Simulation summary

[rev-vdW-DF2] ordered Hf0.5Ti0.5S1.5Se0.5 (No. 6), biaxial ε_∥ = +0.5%, (100) plane: volume per atom = 21.3 Å³/atom
[DFT (r2SCAN)] Nb3MoRu2 (P4/mmm), +0.75% uniaxial strain along [001]: volume per atom = 16.2 Å³/atom
[PET-OMat-S (machine-learned potential)] ZrTi2GeO8 (No. 8), at p = 2.5 GPa: volume per atom = 12.1 Å³/atom
[BEEF-vdW] ordered Sb2S1.5SeTe0.5 (No. 156), -0.75% [1-100] uniaxial strain: volume per atom = 29.1 Å³/atom
[DFT (r2SCAN)] ZrRuSi (No. 129): volume per atom = 17.0 Å³/atom [experimental value: ZrRuSi (P-62m): volume = 15.78 Å³/atom (diffraction)]
[DFT-PBEsol] ordered Cd0.25Hg0.75Sn0.5Si0.5P2 (No. 5): volume per atom = 23.1 Å³/atom
[DFT (r2SCAN)] ordered PbSe0.5Te0.5 (No. 227): volume per atom = 32.1 Å³/atom
[DFT (r2SCAN)] Cd5ZnS2Te4 (No. 156): volume per atom = 30.4 Å³/atom